DFT results

ordered Ga0.5Al0.5As (space group P3m1), (11-20) surface plane, film 8.0 angstroms in thickness by WC (remark: doubtful: it includes the strain energy of another functional's geometry) -> surface energy γ 0.7 J m⁻²
Ga2S3 (space group R-3) by PET-OMat-S (machine-learned potential) -> average volume per atom 19 A^3/atom; vs expt.: Ga2S3 (Cc): volume 21.34 Å³/atom (294 K, diffraction)
In4TeSeS2 (space group P3m1), Sb(Te) center, 1 in every 4, with -1.5% equibiaxial strain parallel to (0001) in the ordered crystal's frame by PBE+D4 (remark: doubtful: the moment doesn't fit the electron count, so bands are partly filled on this k-mesh) -> calculated energy gap between occupied and unoccupied states 0.000 eV
Cu4ZrPd3 (space group Im-3m) by PBEsol -> mass density 10.01 g/cm^3, average nearest-neighbor distance 2.616 angstrom, a-axis length 6.041 angstrom, mean nearest-neighbour (NN) distance of zirconium for a coordination number of 8 2.616 angstrom, mean nearest-neighbour (NN) distance of palladium for a coordination number of 8 2.616 angstrom
TaNbC2 (space group P-6m2), neutral Nb vacancy, 32-atom cell, from the pure elements by SCAN (remark: doubtful: it includes the strain energy of another functional's geometry) -> defect formation enthalpy ΔHf 4.4 eV
B2CSe, freestanding sheet by revPBE (remark: doubtful) -> ionization potential 3.2 eV
KBiS2 (space group P4/mmm), (110) surface plane, film 17.8 angstroms in thickness by HSE03 (remark: doubtful: the step to a band edge, which was taken from another method's bands, may not hold here) -> ionization potential 4.5 eV
Y3Ti5CdSi6 (space group P31m) by PBEsol -> net magnetic moment μ 0.3 μB per atom